Computed values

YSc2In2N5 in R3m, +0.8% equibiaxial strain in (0001)
functional: LDA
cell parameter a: 3.283 Å
lattice parameter c: 39.21 Å
crystallographic density D_x: 6.512 g/cm³
mean NN distance: 2.284 Å
distance from indium to the closest atom in its first coordination shell: 2.304 Å
longest In–neighbour distance in the first coordination sphere: 2.327 Å

h-ScN in P63/mmc
functional: r²SCAN
cell volume per atom: 13.4 Å³/atom
expt.: ScN (Fm-3m): volume = 11.46 Å³/atom (diffraction)

SrPbTi2O6 in Imm2, +3% axial strain along [001] at fixed cross-section
functional: r²SCAN
directional harmonic mean hole mass ⟨1/m_h*⟩⁻¹: 1.211 m_0
E(ε) − E(0): 5.845 meV/atom
uniaxial normal stress (compression negative): 4.725 GPa

NiCu3 in Pmmm
functional: LDA
cell volume per atom: 10.6 Å³/atom

Mg2ZnO3 in P-3m1, under uniaxial strain of +1% in the [0001] direction
functional: mBJ
electron effective mass: 0.40 m_0

ordered Sn0.5Ge0.5O2 in Cmmm, shear strain of +1.5% between the [010] and [001] directions
functional: PBE
calculated smallest direct gap: 0.628 eV

NbTiS4, freestanding sheet, lattice parameters set to NbWS4 values
functional: MACE-MPA-0 (machine-learned potential)
remark: without LO-TO splitting
maximum zone-center phonon frequency (no LO-TO splitting): 360 1/cm

Al3NPSb in Cm, under uniaxial strain of +1% in the [100] direction
functional: r²SCAN
cell volume per atom: 18.6 Å³/atom

HfNbSi2C4 in P3m1, under uniaxial strain of -0.75% in the [0001] direction
functional: PET-MAD-S 1.6 (machine-learned potential)
E(ε) − E(0): 0.525 meV/atom
uniaxial normal stress (compression negative): -1.674 GPa

GePbO2 in P4mm
functional: rev-vdW-DF2
cell volume per atom: 16.5 Å³/atom

K2CoNiO4 in P-3m1
functional: rSCAN
remark: doubtful
near-Fermi-level density of states (DOS, window half-width ≈ 0.2 eV): 0.271 states/eV per atom
spin polarization P close to the Fermi level: 62.04 %

ordered Ge0.5Si0.5O2 in P21, +2% equibiaxial strain in (001)
functional: LDA
directional harmonic mean hole mass ⟨1/m_h*⟩⁻¹: 2.622 m_0
E(ε) − E(0): 0.854 meV/atom
average in-plane normal stress (+ tensile, − compressive): 0.859 GPa

La2MgMoO6 in R-3
functional: PBE
formation energy: -2.85 eV atom⁻¹

Sn6SSe2Te3 in C2/m
functional: PBEsol
cell volume per atom: 28.1 Å³/atom

YLuO3 in P3m1
functional: PBE
static dielectric constant: 22.2

cubic SrTiO3, under uniaxial strain of -2.4% in the [111] direction
functional: SevenNet-0 (machine-learned potential)
cell volume per atom: 12.1 Å³/atom
expt.: unstrained SrTiO3 (Pm-3m): volume = 11.91 Å³/atom (diffraction)

InGaP2 in P-4m2
functional: GFN1-xTB (tight binding)
cell volume per atom: 24.1 Å³/atom

HfTi2Si2 in I4/mmm
functional: r2SCAN+rVV10
formation energy: -0.65 eV atom⁻¹

L12 Ni3Fe in Pm-3m, +1% equibiaxial strain in (001)
functional: PBE
cell volume per atom: 11.2 Å³/atom
expt.: unstrained Ni3Fe (Pm-3m): volume = 11.14 Å³/atom (diffraction)

InB5P6 in Amm2
functional: LDA
near-Fermi-level density of states (DOS, window half-width ≈ 0.4 eV): 0.091 states/eV per atom

stannite-type Cu2CdSnS4, +2.4% equibiaxial strain in (001)
functional: PBEsol
E(ε) − E(0): 5.115 meV/atom
average in-plane normal stress (+ tensile, − compressive): 1.702 GPa

breithauptite (NiSb)
functional: PBE
cell parameter a: 3.969 Å
lattice parameter c: 5.161 Å
crystallographic density D_x: 8.510 g/cm³
mean NN distance: 2.605 Å
distance from antimony to the closest atom in its first coordination shell: 2.630 Å
longest Sb–neighbour distance in the first coordination sphere: 2.630 Å
expt.: a = 3.942, c = 5.155 Å (NiAs type (B8), 50 at.% Sb), density = 8.23 g/cm³ (hexagonal)

Ge5SiN8 in R-3m, -2.4% uniaxial strain along [1-100]
functional: HSE06@PBE
calculated band gap: 3.20 eV

Pb2SiN2Cl2 in C2/m, 4 GPa
functional: HSE06@PBE
calculated smallest direct gap: 3.438 eV

Ga2Al2P3As in Amm2, under uniaxial strain of +2.4% in the [010] direction
functional: PBE
E(ε) − E(0): 4.446 meV/atom
uniaxial normal stress (compression negative): 2.782 GPa

RbBr in Pm-3m, -1% equibiaxial strain in (001)
functional: LDA
calculated band gap: 4.14 eV
expt.: unstrained RbBr (rock salt, Fm-3m): band gap = 7.2 eV (mostly low-temperature values)

alpha-Ge3N4, (10-10)-plane biaxial strain: +2%, cell clamped out of plane
functional: PBEsol
remark: doubtful
directional harmonic mean hole mass ⟨1/m_h*⟩⁻¹: 1.400 m_0

Ga5InAs6 in P3m1
functional: rev-vdW-DF2
cell volume per atom: 24.3 Å³/atom

Cr5Te8 in P-3m1, at 2 GPa
functional: PBE
cell parameter a: 7.839 Å
lattice parameter c: 5.872 Å
crystallographic density D_x: 6.806 g/cm³
mean NN distance: 2.703 Å
distance from chromium to the closest atom in its first coordination shell: 2.700 Å
longest Cr–neighbour distance in the first coordination sphere: 2.936 Å

In2Ga3P3As2 in Cm, -1.5% equibiaxial strain in (100)
functional: HSE06@PBE
calculated band gap: 1.25 eV

ordered Sn0.5Si0.5O2 in F-43m
functional: HSE06
calculated band gap: 4.85 eV

NiTe in P63/mmc, lattice parameters set to CrTe values
functional: MS2
near-Fermi-level density of states (DOS, window half-width ≈ 0.2 eV): 0.804 states/eV per atom
spin polarization P close to the Fermi level: -22.02 %
highest spin magnetic moment among all atomic sites: 0.779 Bohr magnetons